Calculated properties

VMo₂WSe₈ (Pmm2) by rev-vdW-DF2 → V/N 20.3 Å³/atom
layered perovskite MoSr₂O₄ by optB88-vdW → N(E) within ~0.2 eV of E_F 0.372 states/eV per atom
Nb₃TaAs₂P₂ (Cm), +1.6% [100] uniaxial strain by DFT (PBE) → V/N 16.9 Å³/atom
In2PBr (Pmn21) by PBE+D3(BJ) → V/N 29.6 Å³/atom
fcc cobalt metal, +1.5% [111] uniaxial strain by MEAM (force field) → V/N 11.1 Å³/atom; vs experiment: unstrained Co (Fm-3m): volume = 11.13 Å³/atom (diffraction)
monoclinic yttrium(III) oxide (C2/m) by PBE0@PBE → computed VBM–CBM gap 6.50 eV; vs experiment: Y2O3 (bixbyite, Ia-3): band gap = 5.5 eV
4H-zinc(II) sulfide (P6₃mc), P63mc (form 2) before relaxation by DFT (LDA) (remark: doubtful: it includes the strain energy of another functional's geometry) → energy relative to the P63mc (form 1) phase 1.20 meV atom⁻¹
HgMgS2 (P3m1) by SevenNet-l3i5+D3(BJ) (machine-learned potential) → V/N 24.1 Å³/atom